Q: What does PBEsol+DMFT give for BaCo2Si (Pmmn)?
A: The maximum dynamically screened moment of a d shell in the paramagnetic state is 0.686 Bohr magnetons, the largest instantaneous d-electron local moment is 1.484 Bohr magnetons and the mass enhancement m*/m is 2.247.

Task: estimate the DFT-HSE06 result for In4Ga2AlP7 (R3m) (-0.5% uniaxial strain along [1-100]).
Answer: calculated direct band gap 1.584 eV

Task: estimate the PET-OMat-S (machine-learned potential) result for Mn3Au5 (P4/mmm).
Answer: isotropic shear modulus μ (Hill approximation) 22.86 GPa, isotropic Young's modulus in the Voigt–Reuss–Hill (VRH) scheme 64.36 GPa, C11 119.8 GPa, C12 119.2 GPa, C13 101.2 GPa and C33 163.2 GPa

Task: estimate the DFT-HSE06 result for BeCu2GeS4 (Ama2).
Answer: volume per atom 17 Å³ per atom

Task: estimate the DFT-r2SCAN result for MgPbHg6Se8 (Pm).
Answer: formation energy per atom -0.4 eV/atom

Task: estimate the HSE12s result for WPdTe3Se (P3m1).
Answer: D(E) averaged from about 0.2 eV below to about 0.2 eV above EF 0.282 states/eV per atom

Q: What does rVV10 give for NbWMoSe6 (Cm) (-2% biaxial strain in the (010) plane)?
A: The volume per atom is 21 Å³ per atom.

Q: What does PET-OMat-S (machine-learned potential) give for Fe7Mn3PdNi3 (P4mm)?
A: The formation energy per atom is 0.0 eV/atom.

Q: What does DFT-HSE06 give for Cu2CdSiS2Se2 (C2) (+2.25% shear strain between [100] and [010])?
A: The calculated electronic band gap is 1.9 eV.

Q: What does DFT-PBEsol give for Ir7Ni3 (C2/m)?
A: The volume per atom is 13 Å³ per atom.

Task: estimate the AM05 result for TiAlCo2 (P4/mmm).
Answer: D(E) averaged from about 0.2 eV below to about 0.2 eV above EF 0.805 states/eV per atom, Fermi-surface average of vF 2.535 10⁵ m/s, spin polarization near the Fermi level 3.25 % and maximum spin magnetic moment on a single atom 0.224 Bohr magnetons
In experiments on TiAlCo2 (Fm-3m), the ordered moment is 0.35 μB (for Co).

Q: What does DFT-r2SCAN give for CsMg4SbAs2 (P4/mmm) (+1% biaxial strain in the (100) plane)?
A: The volume per atom is 29 Å³ per atom.

Q: What does DFT-r2SCAN give for Li2PtCl6 (Fm-3m)?
A: The volume per atom is 24 Å³ per atom.

Task: estimate the AM05 result for CaIn2Sb (P4/mmm) (at 4.5 GPa).
Answer: volume per atom 24 Å³ per atom

Q: What does DFT-HSE06 give for LiZrNiIn (P4/nmm) (remark: doubtful: it includes the strain energy of another functional's geometry)?
A: The energy relative to the F-43m ordering is 224.2 meV/atom.

Q: What does r2SCAN+D3(BJ) give for ZrS3 (Cmcm) (at 4.5 GPa)?
A: The volume per atom is 19 Å³ per atom.

Q: What does r2SCAN+D3(BJ) give for HfGeSeTe3 (Cmc21) (at 6 GPa)?
A: The lattice parameter a is 3.832 Å, the length of lattice vector b is 15.08 Å, the lattice constant c is 10.30 Å, the mass density is 7.955 g/cm³, the mean nearest-neighbour distance is 2.631 Å and the shortest Hf nearest-neighbour distance is 2.725 Å.

Task: estimate the DFT-PBEsol result for B1 zinc telluride.
Answer: volume per atom 23 Å³ per atom
In experiments on ZnTe (F-43m), the volume is 28.08 Å³/atom (diffraction).

Task: estimate the DFT-r2SCAN result for AuNiF6 (R-3).
Answer: lattice parameter a 4.979 Å, lattice constant c 13.85 Å, mass density 6.194 g/cm³ and mean nearest-neighbour distance 1.944 Å

Task: estimate the AM05 result for CsNa2As (Pmmn).
Answer: calculated direct band gap 0.261 eV

Q: What does DFT-PBEsol give for Mn4Fe4Ni (I4/mmm)?
A: The D(E) averaged from about 0.2 eV below to about 0.2 eV above EF is 1.326 states/eV per atom, the spin polarization near the Fermi level is -2.80 % and the maximum spin magnetic moment on a single atom is 2.027 Bohr magnetons.

Q: What does DFT-PBEsol give for VNbO4 (Cmm2) (spins 120° spiral)?
A: The mean nearest-neighbour distance is 1.954 Å.

Task: estimate the MACE-MPA-0 (machine-learned potential) result for Pd4Ag5 (Immm).
Answer: volume per atom 17 Å³ per atom

Task: estimate the DFT-r2SCAN result for Rb2CaBr2I2 (I4/mmm) (on the lattice of Rb2CaCl2I2).
Answer: isotropic shear modulus μ (Hill approximation) 8.72 GPa, isotropic Young's modulus in the Voigt–Reuss–Hill (VRH) scheme 23.33 GPa, C11 62.16 GPa, C12 13.60 GPa and C13 9.11 GPa